{"compound": "hafnium digermanide (HfGe2)", "space_group": "I4/mmm", "method": "r2SCAN", "density [g/cc]": 10.15, "avg. NN distance rNN [Å]": 2.823, "a-axis lattice constant [Å]": 3.414, "cell length c [Å]": 9.090, "minimum Hf–neighbor distance d_min [Å]": 2.879}
{"compound": "Nd2Ni4AlSi3", "space_group": "P-4m2", "method": "PET-OMat-S (machine-learned potential)", "minimum optical phonon frequency ω_min at the Γ point (imaginary modes negative) [cm⁻¹]": 93.33}
{"compound": "CuAu5In2", "space_group": "Pmm2", "system": "+2% biaxial strain in the (010) plane", "method": "r2SCAN", "longest In bond length in the first coordination shell [Å]": 3.083, "lattice strain Δd/d0 of the (010) planes [%]": -3.133}
{"compound": "tricalcium tungstate (Ca3WO6)", "space_group": "P21/c", "system": "+2.4% uniaxial strain along [100], other dimensions held", "method": "HSE06", "calculated lowest direct bandgap [eV]": 4.773, "median optical transition energy [eV]": 9.450}
{"compound": "Sr2NiH4", "space_group": "I4/mmm", "method": "PBEsol0", "calculated lowest direct bandgap [eV]": 1.779}
{"compound": "CaYCu2Ga", "space_group": "Imm2", "method": "r2SCAN", "calculated E_gap [eV]": 0.00}
{"compound": "Nb4MnRu", "space_group": "Pmma", "method": "r2SCAN", "atomic volume [Å^3/atom]": 16.0}
{"compound": "PbGe2SeTe2", "space_group": "Cm", "method": "HSE06@PBE", "calculated E_gap [eV]": 0.69}
{"compound": "RbAgC2", "space_group": "P42/mmc", "system": "on the lattice of CsAgC2", "method": "DD-PBE0", "calculated E_gap [eV]": 4.90}
{"compound": "C10H12P2O4", "space_group": "P-1", "method": "r2SCAN+D3(BJ)", "longest P bond length in the first coordination shell [Å]": 1.414}
{"compound": "In2Zn2O5", "space_group": "P-3m1", "method": "HSE06", "calculated lowest direct bandgap [eV]": 2.681}
{"compound": "Pt5SnP", "space_group": "P4/mmm", "method": "PBEsol", "elastic constant C33 [GPa]": 326.6, "elastic constant C44 [GPa]": 19.38, "Poisson's ratio (Voigt–Reuss–Hill average)": 0.410, "aggregate compressional wave velocity VP [km s⁻¹]": 4.109, "transverse sound velocity vt of the polycrystalline aggregate [km s⁻¹]": 1.606, "Debye temperature (elastic) [K]": 216.6}
{"compound": "IrSnTe4", "space_group": "P2/m", "method": "rVV10", "density of states N(E) averaged over approximately EF ± 0.2 eV [states/eV per atom]": 0.429, "modulus of rigidity (Hill average) [GPa]": 24.74, "E_VRH [GPa]": 63.60, "Poisson's ratio (Voigt–Reuss–Hill average)": 0.286, "aggregate compressional wave velocity VP [km s⁻¹]": 3.238, "transverse sound velocity vt of the polycrystalline aggregate [km s⁻¹]": 1.774}
{"compound": "magnesium metavanadate (MgV2O6)", "space_group": "C2/m", "method": "PBEsol", "calculated lowest direct bandgap [eV]": 2.675}
{"compound": "NaPb2GaO4", "space_group": "I-42m", "method": "HSE06", "calculated lowest direct bandgap [eV]": 2.107, "directional harmonic mean hole mass ⟨1/mh*⟩⁻¹ [m_0]": 0.913}
{"compound": "Ag5F4I", "space_group": "I4/m", "method": "PET-MAD-S 1.6 (machine-learned potential)", "atomic volume [Å^3/atom]": 17.3}
{"compound": "germanium(II) selenide (GeSe)", "space_group": "P63/mmc", "system": "at 2 GPa", "experiment": "GeSe (orthorhombic, Pnma) at ambient pressure: density = 5.6 g/cm³ (298 K)", "method": "r2SCAN", "a-axis lattice constant [Å]": 3.839, "cell length c [Å]": 6.898, "density [g/cc]": 5.720, "avg. NN distance rNN [Å]": 2.808, "shortest Ge–neighbor distance in the first coordination shell [Å]": 2.808, "longest Ge bond length in the first coordination shell [Å]": 2.808}
{"compound": "Sn9Si7", "space_group": "P3m1", "system": "+1.5% biaxial strain in the (0001) plane, other dimensions held", "method": "r2SCAN", "density of states N(E) averaged over approximately EF ± 0.4 eV [states/eV per atom]": 0.132, "E_strain [meV/atom]": 4.992, "average in-plane normal stress (+ tensile, − compressive) [GPa]": 1.841}
{"compound": "HfVSn2S8", "space_group": "P3m1", "system": "-0.5% biaxial strain in the (0001) plane", "method": "r2SCAN+D3(BJ)", "density of states N(E) averaged over approximately EF ± 0.4 eV [states/eV per atom]": 0.232, "spin polarisation near the Fermi level [%]": 83.58, "highest spin moment of any atom [μB]": 1.307, "E_strain [meV/atom]": 0.508, "average in-plane normal stress (+ tensile, − compressive) [GPa]": -0.764}
{"compound": "ErFeC2", "space_group": "Amm2", "method": "r2SCAN", "calculated E_gap [eV]": 0.00}
{"compound": "PbZnTe2", "space_group": "R3m", "system": "+2% biaxial strain in the (0001) plane, other dimensions held", "method": "optB88-vdW", "directional harmonic mean hole mass ⟨1/mh*⟩⁻¹ [m_0]": 0.459}
{"compound": "B2 PdCu", "space_group": "Pm-3m", "experiment": "volume = 13.34 Å³/atom (diffraction)", "method": "PBEsol", "atomic volume [Å^3/atom]": 13.0}
{"compound": "copper(II) niobate (CuNb2O6)", "space_group": "P42/mnm", "experiment": "CuNb2O6 (Pbcn): volume = 11.26 Å³/atom (diffraction)", "method": "CHGNet 0.3.0 (machine-learned potential)", "atomic volume [Å^3/atom]": 11.8}
{"compound": "WRu2Zn", "space_group": "Fm-3m", "method": "r2SCAN", "Poisson's ratio (Voigt–Reuss–Hill average)": 0.301, "aggregate compressional wave velocity VP [km s⁻¹]": 5.818, "transverse sound velocity vt of the polycrystalline aggregate [km s⁻¹]": 3.102, "Debye temperature (elastic) [K]": 427.9}
{"compound": "Ti2Co3Cu2", "space_group": "R3m", "method": "N12", "density of states N(E) averaged over approximately EF ± 0.2 eV [states/eV per atom]": 1.227, "spin polarisation near the Fermi level [%]": -29.52, "highest spin moment of any atom [μB]": 1.552}
{"compound": "AgIn6Bi", "space_group": "P4/mmm", "method": "MS0", "remark": "doubtful: it includes the strain energy of another functional's geometry", "formation enthalpy [eV atom⁻¹]": 0.05}
{"compound": "Fe5CoNi6", "space_group": "Immm", "system": "on the lattice of Fe5CoPt6", "method": "r2SCAN", "density of states N(E) averaged over approximately EF ± 0.4 eV [states/eV per atom]": 0.724, "spin polarisation near the Fermi level [%]": -59.96, "highest spin moment of any atom [μB]": 3.339}
{"compound": "InHOSe", "space_group": "P21/m", "method": "MS2", "formation enthalpy [eV atom⁻¹]": -0.98}
{"compound": "C10H10Cl2CdN6O2", "space_group": "P-1", "method": "HSE06+D3", "a-axis lattice constant [Å]": 3.755, "lattice parameter b [Å]": 6.482, "cell length c [Å]": 14.21, "density [g/cc]": 2.115, "avg. NN distance rNN [Å]": 1.278, "shortest H–neighbor distance in the first coordination shell [Å]": 1.008}
{"compound": "iron diindium tetrasulfide (FeIn2S4)", "space_group": "I-4", "method": "PBEsol", "density of states N(E) averaged over approximately EF ± 0.2 eV [states/eV per atom]": 0.524, "spin polarisation near the Fermi level [%]": -99.99, "highest spin moment of any atom [μB]": 3.174}
{"compound": "γ-Si3N4", "space_group": "Fd-3m", "system": "+0.8% uniaxial strain along [110]", "experiment": "unstrained Si3N4 (P63/m): volume = 10.39 Å³/atom (150 K, diffraction)", "method": "r2SCAN", "atomic volume [Å^3/atom]": 8.3}
{"compound": "B6NAs5", "space_group": "Pmm2", "method": "PBEsol", "remark": "without LO-TO splitting", "highest-frequency Γ mode without LO–TO splitting [cm⁻¹]": 902}